Computed values

When TeBiCl [#156] is calculated with HSE06+D3, the density is 6.120 g/cm³, the mean distance to the nearest neighbour is 2.975 Å, the lattice constant a is 4.250 Å, the lattice constant c is 6.452 Å and the mean distance from the Bi site to its 6 nearest neighbours is 2.982 Å. We ran rVV10 on C₂₄H₁₈N₆ [#2] (biaxial ε∥ = -1.2%, (010) plane) and found that its energy relative to the unstrained cell is 0.247 meV/atom and its mean in-plane stress, positive in tension is -0.317 GPa. We ran HSE06+D3 on urea phase IV (CH₄N₂O) (at 0.5 GPa) (remark: doubtful: it relaxed to a cell whose proportions differ from the given one's by over 8%) and found that its mean electron mass is 1.02 electron masses. When L10 RhMn [P4/mmm] is calculated with PBEsol+SOC, the density of states within about 0.4 eV of the Fermi level is 1.165 states/eV per atom, the largest spin moment on one atom is 2.492 μB and the largest orbital moment on one atom, in size is 0.020 μB. Experiment gives it an ordered moment of 2.3 μB (tetragonal CuAu (L1_0) type, for Mn, 77 K, neutron diffraction). We ran PET-OMAD-S (machine-learned potential) on Ta₈Cd [#139] and found that its shear modulus (Hill average) is 40.96 GPa, its Young's modulus (Hill average) is 113.9 GPa, its elastic constant C11 is 197.5 GPa, its elastic constant C12 is 163.6 GPa, its elastic constant C13 is 155.5 GPa and its elastic constant C33 is 212.1 GPa. We ran WC on Co₂AuCuN [#123] (remark: not the ground state) and found that its net moment is 0.00 μB per atom. We ran r2SCAN+D3(BJ) on LaY₃Si₄ [#6] (Amm2 configuration, 39% heteroatomic pairs) and found that its calculated band gap is 0.00 eV. We ran DFT (PBEsol) on SrAgTeBr [P4/nmm] and found that its mean electron mass is 0.32 electron masses. We ran HISS+SOC on C16H12N2O8PtS4 [P-1] (at 4 GPa) and found that its calculated smallest direct gap is 2.372 eV. When NbCu [#123] is calculated with DFT (r2SCAN), the volume is 14.8 Å³ per atom. We ran PET-MAD-S 1.6 (machine-learned potential) on tetragonal GeS2 [I-42d] and found that its bulk modulus is 25 GPa. When GeS2 (amorphous) is measured, the bulk modulus is 13.5 GPa. When MgFeSn₂O₆ [#146] is calculated with DFT (r2SCAN), the density of states within about 0.2 eV of the Fermi level is 0.496 states/eV per atom, the spin polarisation near the Fermi level is -96.99 % and the largest spin moment on one atom is 3.588 μB. When TaTiCo6 [Pmm2] (-1% biaxial strain in the (001) plane) is calculated with DFT (PBEsol), the density of states within about 0.2 eV of the Fermi level is 1.135 states/eV per atom, the spin polarisation near the Fermi level is -46.18 %, the largest spin moment on one atom is 0.981 μB, the energy relative to the unstrained cell is 2.910 meV/atom and the mean in-plane stress, positive in tension is -4.060 GPa. When HfRuBr₆ [#162] is calculated with rev-vdW-DF2 (remark: without LO-TO splitting), the top optical phonon is 246 cm⁻¹. When MoC [#194] (lattice parameters set to MoN values) is calculated with PET-OMat-S (machine-learned potential), the shear modulus (Hill average) is 240.7 GPa, the Young's modulus (Hill average) is 600.8 GPa, the Poisson's ratio (Hill average) is 0.248, the longitudinal speed of sound in a polycrystal is 9.001 km/s, the transverse speed of sound in a polycrystal is 5.211 km/s and the elastic Debye temperature is 796.3 K. Experiment gives unstrained MoC (hexagonal) a Poisson's ratio of 0.204. Experiment gives unstrained MoC (phase not stated) a Debye temperature of 620 K. We ran hybrid DFT (HSE06) on WCoNi₂Ge₂ [#99] and found that its volume is 13.2 Å³ per atom. When TiCoCuIr [#216] is calculated with DFT (r2SCAN) (remark: doubtful), the energy of formation is -0.24 eV per atom. When HfZrPtTe₆ [#8] is calculated with DFT (LDA) (remark: doubtful: it includes the strain energy of another functional's geometry), the energy of formation is -0.62 eV per atom. We ran DFT (r2SCAN) on SnSb₂Se₂Te₂ [#119] (remark: doubtful) and found that its density of states within about 0.2 eV of the Fermi level is 0.275 states/eV per atom. We ran DFT (PBEsol) on SmScSi [#139] (biaxial ε∥ = -2.4%, (100) plane) and found that its volume is 22.8 Å³ per atom. Experiment gives unstrained SmScSi (I4/mmm) a volume of 23.48 Å³/atom (diffraction). We ran DFT (LDA) on Be12Ti [I4/mmm] (remark: doubtful: it includes the strain energy of another functional's geometry) and found that its energy of formation is -0.14 eV per atom. We ran AM05 on YPb₂ [#63] (remark: doubtful: it includes the strain energy of another functional's geometry) and found that its energy of formation is -0.43 eV per atom. In experiments on YPb2 (phase not stated), the formation enthalpy is -111.7 kJ/mol (direct isoperibol calorimetry). When RuP [#62] is calculated with DFT (PBEsol), the energy of formation is -0.64 eV per atom. We ran EAM (force field) on CoNiCuAl₂ [#156] and found that its bulk modulus is 104 GPa.